YbFCl in P4/nmm by TASK (remark: doubtful) => hole conductivity effective mass (directional harmonic mean) 2.232 m₀
cubic nitrogen dioxide in Im$\bar{3}$ by r2SCAN+D3(BJ) => volume per atom 12 A^3/atom [observed: volume = 12.94 Å³/atom (100 K, diffraction)]
Y2Ir6B in Fm-3m, +2% biaxial strain in the (001) plane by r2SCAN => volume per atom 16 A^3/atom
Mo2 S2 Se1 Te1, freestanding sheet, +1.6% biaxial strain in its plane by G0W0+BSE => binding energy E$_{b}$ of the lowest-energy direct exciton 0.468 eV, photon energy of the first optically allowed exciton resonance 1.713 eV
Mo3Co3Ru2 in Pmm2 by r2SCAN (remark: doubtful) => bulk elastic modulus 241 GPa
Br1 Hf2 I1 N2 in Pmm2 by r2SCAN+D3(BJ) (remark: doubtful) => hole conductivity effective mass (directional harmonic mean) 0.431 m₀
Ni3In2 in P-3m1 by MACE-MPA-0 (machine-learned potential) (remark: without LO-TO splitting) => maximum zone-center phonon frequency (no LO-TO splitting) 198 1/cm
SmAuGe in Cmc21 by HSE06 => calculated energy band gap 0.0 eV
Ag1 Ti1 in Pm$\bar{3}$m by PBEsol+SOC => magnetization M 0.5 μB per atom
Co4 Si1 in I4/m, no spin by PBEsol => volume per atom 10 A^3/atom
I1 Li6 O5 P1 in F$\bar{4}$3m by rSCAN => enthalpy of formation -2.3 eV per atom
Ag1 Pd2 Sn6 in C2/m by r2SCAN (remark: doubtful) => a 12.98 angstrom
GaB3N4 in Imm2, at 2 GPa by r2SCAN+D3(BJ) => electron band mass 0.52 m₀
Mg1 N1 O1 Sc1 in Pbcm, at 4.5 GPa by PET-MAD-S 1.6 (machine-learned potential) => volume per atom 12 A^3/atom
Fe5 Pb1 in P$\bar{3}$m1 by BEEF-vdW => enthalpy of formation 0.2 eV per atom
Ge3 La1 in P6$_{3}$/mmc by PET-OMat-S (machine-learned potential) => C$_{44}$ 17.71 GPa, Poisson's ratio from the Hill-averaged bulk and shear moduli 0.288, aggregate compressional wave velocity V$_{P}$ 3.745 km s⁻¹, aggregate shear-wave velocity V$_{S}$ 2.044 km s⁻¹, θ$_{D}$ from elastic constants 240.9 K